DFT results

## covellite CuS (P63/mmc)
rev-vdW-DF2 results
remark: the same as without the splitting, since it is a metal in rev-vdW-DF2
highest phonon at Γ with LO-TO splitting: 429 cm⁻¹

## NaLiHSiB3O8 (P21/c, no. 14)
DFT-LDA results
elastic constant C33: 136 GPa
elastic constant C44: 40.6 GPa
elastic constant C66: 34.2 GPa

## La3Te4 (I-43d)
HSE06, corrected for spin-orbit coupling results
computed band gap: 0.00 eV

## MnWO4 (P2/c)
DFT-LDA results
elastic constant C33: 299 GPa
elastic constant C44: 75.8 GPa
elastic constant C66: 68.1 GPa

## α-cobalt(II) orthosilicate
r²SCAN+D4 results
volume: 10.4 Å³/atom
lab value: volume = 10.51 Å³/atom (2 K, diffraction)

## orthorhombic osmium diboride (Pmmn, no. 59)
r²SCAN0 results
volume: 9.0 Å³/atom
lab value: volume = 9.14 Å³/atom (diffraction)

## perovskite rubidium cobalt trifluoride
AM05 results
remark: the highest polar mode's; the same as its TO mode, since it is a metal in this method
LO phonon at Γ: 356 cm⁻¹

## CeNiC2 (cerium nickel carbide) (Amm2, no. 38)
r²SCAN+D3 results
volume: 13.0 Å³/atom

## wolframite-type magnesium tungsten oxide
DFT (PBE) results
remark: of the electrons alone, at long wavelengths
refractive index: 2.08
birefringence: 0.227
lab value: refractive index = 2.0478 (at 633 nm, middle principal value, prism coupler)

## Mg-Cu compound MgCu2 (Fd-3m, no. 227)
BEEF-vdW results
energy of formation: -0.14 eV/atom
lab value: formation enthalpy = -35 kJ/mol (C15)

## MgFe2O4 (Imma)
r²SCAN+D4 results
volume: 10.3 Å³/atom
lab value: MgFe2O4 (P4122): volume = 9.98 Å³/atom (diffraction)

## tetragonal zircon bismuth orthovanadate
PBE0 results
isotropic shear modulus: 39.1 GPa
isotropic Young's modulus: 106 GPa
isotropic Poisson's ratio: 0.356
elastic constant C11: 194 GPa
elastic constant C12: 48.9 GPa
elastic constant C13: 92.3 GPa

## CaTa4O11 (P6322)
r²SCAN0 results
remark: of the electrons alone, at long wavelengths
refractive index: 2.04
birefringence: 0.0506

## tetragonal bismuthyl chloride
DFT (PBEsol) results
highest phonon at Γ with LO-TO splitting: 522 cm⁻¹

## osmium(IV) oxide (OsO2) (P42/mnm, no. 136)
rVV10 results
lattice constant a: 4.534 Å
lattice constant c: 3.251 Å
lab value: a = 4.51, c = 3.19 Å (tetragonal)

## orthorhombic strontium hafnium oxide (Pnma, no. 62)
PBE0 results
energy of formation: -3.48 eV/atom
lab value: formation enthalpy = -426.26 kcal/mol (298 K)

## tetragonal lithium yttrium fluoride, r²SCAN-relaxed geometry
QSGW results
computed band gap: 14.76 eV
lab value: band gap = 10.0 eV (scheelite)

## Au-Ga compound AuGa2 (Fm-3m, no. 225)
HSEsol results
elastic constant C33: 116 GPa
elastic constant C44: 38.0 GPa
elastic constant C66: 38.0 GPa

## TiCl4 (P21/c)
DFT-LDA results
volume: 25.9 Å³/atom
lab value: volume = 29.62 Å³/atom (150 K, diffraction)

## monoclinic CaSi2O5
r²SCAN+rVV10 results
elastic constant C33: 388 GPa
elastic constant C44: 23.3 GPa
elastic constant C66: 96.5 GPa

## Sm2Ti2O5S2 (I4/mmm, no. 139)
vdW-DF3-opt2 results
volume: 15.2 Å³/atom
lab value: volume = 15.22 Å³/atom (diffraction)

## orthorhombic LaGaO3 (Pnma)
revTPSS results
bulk modulus: 172 GPa
lab value: bulk modulus = 165 GPa (second-order Birch-Murnaghan fit to published V-P data)

## portlandite hydrated lime
vdW-DF-cx results
remark: without LO-TO splitting
top optical phonon: 3628 cm-1
lab value: highest zone-centre phonon = 3637 cm⁻¹ (portlandite, powder, FTIR)

## α-P4S3 (Pnma)
DFT (PBEsol) results
computed least direct gap: 2.31 eV